Computed values

crystal; symmetry; expt.; method; average volume per atom [Å^3/atom]
Pd; Fm-3m; volume 14.75 Å³/atom (diffraction); DFT (PBEsol); 14.4
AuGa3; Amm2, #38; -; MACE-MPA-0 (machine-learned potential); 18.8
Al2CoCu; P4/mmm, #123; -; SevenNet-0 (machine-learned potential); 12.6
Bi2CoNiO6; P4mm, #99; -; rev-vdW-DF2; 11.6